formula	symmetry	functional	result	experimental value
orthorhombic MnTi2NbO8	Cmmm	r2SCAN+U	gap slope with pressure -15.4 meV/GPa; computed gap slope with log volume 3.10 eV; computed least direct gap slope with log volume 2.81 eV; log moment slope with log volume 0.35; hydrostatic bulk modulus 202 GPa	-
trigonal Ba3Sr2Ca4Mg3Si6O24	P3	r²SCAN	gap slope with pressure 64.2 meV/GPa; computed gap slope with log volume -7.20 eV; hydrostatic bulk modulus 112 GPa	-
tetragonal Ba2ZnF6	I4/mmm	r²SCAN	gap slope with pressure 46.9 meV/GPa; computed gap slope with log volume -3.13 eV; computed least direct gap slope with log volume -2.26 eV; hydrostatic bulk modulus 66.7 GPa	-
barite-type caesium perchlorate	-	r²SCAN	gap slope with pressure 207 meV/GPa; computed gap slope with log volume -3.13 eV; computed least direct gap slope with log volume -2.93 eV; hydrostatic bulk modulus 15.1 GPa	bulk modulus 15 GPa
rhombohedral Mn2AlCr3S8	R-3m	r²SCAN	gap slope with pressure -11.3 meV/GPa; computed gap slope with log volume 1.00 eV; computed least direct gap slope with log volume 3.30 eV; log moment slope with log volume 0.29; hydrostatic bulk modulus 89.0 GPa	-
tetragonal ThFeAsN	P4/nmm	r²SCAN	gap slope with pressure -30.3 meV/GPa; computed gap slope with log volume 2.57 eV; computed least direct gap slope with log volume 2.30 eV; log moment slope with log volume 0.56; hydrostatic bulk modulus 85.0 GPa	-
cubic NaAg3S2	Fd-3m	r²SCAN	gap slope with pressure 37.2 meV/GPa; computed gap slope with log volume -1.30 eV; computed least direct gap slope with log volume -1.30 eV; hydrostatic bulk modulus 34.9 GPa	-
triclinic MgSe2O7	P-1	r²SCAN	gap slope with pressure 91.4 meV/GPa; computed gap slope with log volume -2.17 eV; computed least direct gap slope with log volume -2.17 eV; hydrostatic bulk modulus 23.8 GPa	-
hexagonal Sr2CuAgP2	P-6m2	r²SCAN	gap slope with pressure -4.7 meV/GPa; computed gap slope with log volume 0.30 eV; computed least direct gap slope with log volume -4.05 eV; hydrostatic bulk modulus 64.0 GPa	-
chopinite tribasic magnesium phosphate	P2_1/c	r²SCAN	gap slope with pressure 63.0 meV/GPa; computed gap slope with log volume -5.65 eV; computed least direct gap slope with log volume -5.65 eV; hydrostatic bulk modulus 89.6 GPa	bulk modulus 81.6 GPa (chopinite (Mg-sarcopside), Mg3(PO4)2-II, powder, 300 K, synchrotron energy-dispersive XRD)
rhombohedral CoMn4O8	R-3m	r2SCAN+U	gap slope with pressure -64.8 meV/GPa; computed gap slope with log volume 6.57 eV; log moment slope with log volume 0.26; hydrostatic bulk modulus 101 GPa	-
cubic Ag3NbTe4	P-43m	r2SCAN+rVV10	gap slope with pressure -23.5 meV/GPa; computed gap slope with log volume 0.55 eV; computed least direct gap slope with log volume 0.17 eV; hydrostatic bulk modulus 23.4 GPa	-
BiSiSe3	R-3	r2SCAN+rVV10	gap slope with pressure -131 meV/GPa; computed gap slope with log volume 3.12 eV; computed least direct gap slope with log volume 3.12 eV; hydrostatic bulk modulus 23.7 GPa	-
monoclinic VF3·2H2O	P2_1/c	r2SCAN+U+rVV10	gap slope with pressure -12.2 meV/GPa; computed gap slope with log volume 0.35 eV; computed least direct gap slope with log volume 0.49 eV; log moment slope with log volume 0.01; hydrostatic bulk modulus 29.0 GPa	-
CsSiTe3	Cc	r2SCAN+rVV10	gap slope with pressure -123 meV/GPa; computed gap slope with log volume 1.73 eV; computed least direct gap slope with log volume 1.73 eV; hydrostatic bulk modulus 14.1 GPa	-
monoclinic Rb3K2InBr6	C2/m	r2SCAN+rVV10	gap slope with pressure -83.5 meV/GPa; computed gap slope with log volume 1.44 eV; computed least direct gap slope with log volume 1.38 eV; hydrostatic bulk modulus 17.2 GPa	-